DFT results

DFT-r2SCAN run on WAlSi (tungsten aluminum silicide) (space group P3₂12) finished: computed E_g = 0.00 eV
DFT-HSE06 run on BaSr₃Bi₂O (barium strontium bismuth oxide) (space group I4mm) finished: computed E_g = 1.29 eV
DD-r2SCANH with spin-orbit coupling run on Cs2WSe4 (space group Pnma) finished: computed E_g = 2.96 eV
DFT-HSE06 run on Cs₂TaNiTe₄ (cesium tantalum nickel telluride) (space group C2/c) finished: computed E_g = 1.98 eV
optB86b-vdW run on AlSiTe (space group R-3m) finished: computed E_g = 0.90 eV
DFT-r2SCAN run on Ti2MoC2 (space group C2/m) finished: computed E_g = 0.00 eV
DFT-HSE06 run on SOF₂ (space group P2₁/c) finished: computed E_g = 6.91 eV
DFT-HSE06 run on Ba₁₅Ti₂₄SnO₆₄ (barium titanium tin oxide) (space group Cm) finished: computed E_g = 3.14 eV
r2SCAN+U run on Ca16AlV15O48 (space group P-1) finished: computed E_g = 0.60 eV
G0W0 with spin-orbit coupling run on YInTe₃ (yttrium indium telluride) (space group C2/m) finished: computed E_g = 1.29 eV
DFT-HSE06 run on Ga₂SiS (space group I-42d) finished: computed E_g = 2.07 eV
DFT-HSE06 run on AgHg₂GaSe₄ (silver mercury gallium selenide) (space group I-42m) finished: computed E_g = 0.56 eV
r2SCAN+rVV10 run on Bi2GeTe4 (space group R-3m) finished: computed E_g = 0.79 eV; vs expt.: band gap 0.2 eV
an optimally tuned hybrid with spin-orbit coupling run on CdBaSiSe₄ (space group Ama2) finished: computed E_g = 3.82 eV
DFT-HSE06 run on clinoenstatite-type MgGeO₃ finished: computed E_g = 4.59 eV; vs expt.: MgGeO3 (Pbca): optical gap 5.68 eV (polycrystal, 295 K, diffuse reflectance)
DFT-r2SCAN run on Ba₂GeAs₂ (space group P2₁/c) finished: computed E_g = 0.68 eV
DFT-HSE06 run on LiPrW₂O₈ (lithium praseodymium tungsten oxide) (space group P-1) (remark: 4f levels left out) finished: computed E_g = 5.02 eV
DFT-HSE06 run on AlGeTe₃ (space group P-31m) finished: computed E_g = 1.80 eV
DFT-HSE06 run on chalcopyrite AlCuSe₂ finished: computed E_g = 2.34 eV; vs expt.: band gap 2.67 eV (chalcopyrite, 298 K)
G0W0 with spin-orbit coupling run on Mg3Hg2Se5 (space group I-4m2) finished: computed E_g = 1.64 eV
an optimally tuned hybrid with spin-orbit coupling run on Ba₂P₂Se₆ (space group P2₁/c) finished: computed E_g = 3.82 eV
DFT-r2SCAN run on Tl2ZrTe3 (space group P21/m) finished: computed E_g = 0.23 eV
DFT-HSE06 run on BiMg2VO6 (space group Pnma) finished: computed E_g = 4.61 eV
DFT-HSE06 run on CaCrF₄ (calcium chromium fluoride) (space group I4/mcm) finished: computed E_g = 4.44 eV
DFT-PBEsol run on CuNbO₃ (copper niobium oxide) (space group C2/m) finished: computed E_g = 1.10 eV; vs expt.: band gap 2.0 eV (approximate value)
DFT-r2SCAN run on SrRh₄Sb₂ (strontium rhodium antimonide) (space group P4₂/mnm) finished: computed E_g = 0.00 eV
DFT-HSE06 run on Pb₄Zr₃TiO₁₂ (lead zirconium titanium oxide) (space group Pm) finished: computed E_g = 3.93 eV
DFT-HSE06 run on Zn₇ReO₁₆ (space group P1) finished: computed E_g = 2.03 eV
DFT-HSE06 run on GaTaO4 (space group Pnc2) finished: computed E_g = 5.11 eV; vs expt.: GaTaO4 (P2/c): band gap 4.61 eV (powder, diffuse reflectance)
DFT-r2SCAN run on Mn₇Fe intermetallic (space group P4/mmm) finished: computed E_g = 0.00 eV
an optimally tuned hybrid with spin-orbit coupling run on Cu₂SrGeSe₄ (space group P3₁21) finished: computed E_g = 1.97 eV
DFT-HSE06 run on CaTiGeO5 (space group P21/c) finished: computed E_g = 4.77 eV